First-principles data

Formula, Space group, System, Theory, Remark, Result, expt.
tetragonal Sm2Ti2O5S2, I4/mmm, -, r2SCAN+rVV10, -, E_f -3.24 eV atom⁻¹, -
hexagonal Fe5Si3, P63/mcm, -, r2SCAN, -, elongation of the equilibrium crystal habit 1; flatness of the crystal's equilibrium form 1.2; area fraction of the dominant facet family in the Wulff shape 37 %; average surface energy γ_avg of the Wulff particle 1.963 J m-2; formation energy of a 5-nanometer particle -0.065 eV atom⁻¹; sphericity (Wulff construction) 0.96, -
MnP-type NiSi, -, -, PBEsol, -, bulk elastic modulus 184 GPa, "bulk modulus 165 GPa (powder, 300 K, synchrotron X-ray diffraction in a diamond anvil cell)"
trigonal BaSr2MgSi2O8, P-3m1, -, "the study of doping limits (r2SCAN, against HSE06's band edges)", -, n-type pinning energy below the CBM 1.36 eV; p-type doping limit above the VBM 0.67 eV, -
orthorhombic RbCuThTe3, Cmcm, -, "r2SCAN+rVV10, without spin-orbit coupling, averaged at 300 K, over all directions", -, average effective mass of holes 0.75 m0, -
monoclinic La4ZrN4, C2/m, -, r2SCAN, -, bulk elastic modulus 71 GPa, -
double perovskite Sr2LuIrO6, -, -, r2SCAN, -, magnetic moment per atom 0.20 μ_B/atom, -
triclinic Rb3Se5, P1, -, r2SCAN+rVV10, -, crystal density 3.90 g cm⁻³; energy relative to competing phases 57 meV/atom; crystal binding energy relative to isolated atoms 2.85 eV atom⁻¹, -
trigonal ScRh2F9, P321, -, r2SCAN, -, volume per atom 12.5 A^3/atom, -
orthorhombic Cs2Mn2Cl7, Cmmm, -, r2SCAN+U+rVV10, -, maximum local magnetic moment 4.05 μ_B; magnetization 0.00 T; Fermi-level spin polarization magnitude 0.00 %; energy advantage of parallel spin alignment over the best alternative arrangement -22 meV per magnetic atom, -
HfCd, P4/nmm, -, r2SCAN, -, elongation of the equilibrium crystal habit 1; flatness of the crystal's equilibrium form 1.41; area fraction of the dominant facet family in the Wulff shape 38 %; average surface energy γ_avg of the Wulff particle 1.36 J m-2; formation energy of a 5-nanometer particle 0.138 eV atom⁻¹; sphericity (Wulff construction) 0.93, -
orthorhombic CuGePS, Pmn21, -, r2SCAN, -, computed band gap 0.07 eV, -
orthorhombic GdAuAl2, Cmcm, -, r2SCAN, -, volume per atom 19.6 A^3/atom, -
orthorhombic Sc12Ni5Al, Immm, -, r2SCAN, -, modulus of rigidity 32 GPa; elastic modulus (E) 84 GPa, -
hexagonal Sc4TaN5, P63/mmc, (10-17) facet, r2SCAN+rVV10, -, surface formation energy 2.81 J m-2, -
monoclinic BaW2O6, C2/m, start: r²SCAN, GW (G0W0 from r2SCAN), -, computed band gap 2.92 eV, -
chalcopyrite CdGeAs2, -, -, r2SCAN+rVV10, -, bulk elastic modulus 64 GPa, bulk modulus 69.9 GPa (from the measured elastic constants of Hailing et al. 1982)
orthorhombic CuGaTeSe, I212121, -, r2SCAN+rVV10, -, volume per atom 24.2 A^3/atom, -
monoclinic Ba4DyO(BO3)3, Cm, -, G0W0 from r2SCAN, 4f levels left out, computed G₀W₀ gap 6.37 eV, -
Sr3Ta2O8, C2/c, -, r2SCAN, -, bulk elastic modulus 95 GPa, -
CeNi2As2, P4/nmm, (111) surface, r2SCAN, -, WF 3.86 eV, -
tetragonal BaInAlTe4, P4/nbm, -, r2SCAN, -, electronic part of the relative permittivity at the r²SCAN level 6.83, -
Zn8AsP7Se8S16, Cm, -, r2SCAN+D4, -, bulk elastic modulus 32 GPa, -
tetragonal Li4OI2, I4/mmm, -, r2SCAN+rVV10, -, modulus of rigidity 18 GPa; elastic modulus (E) 43 GPa, -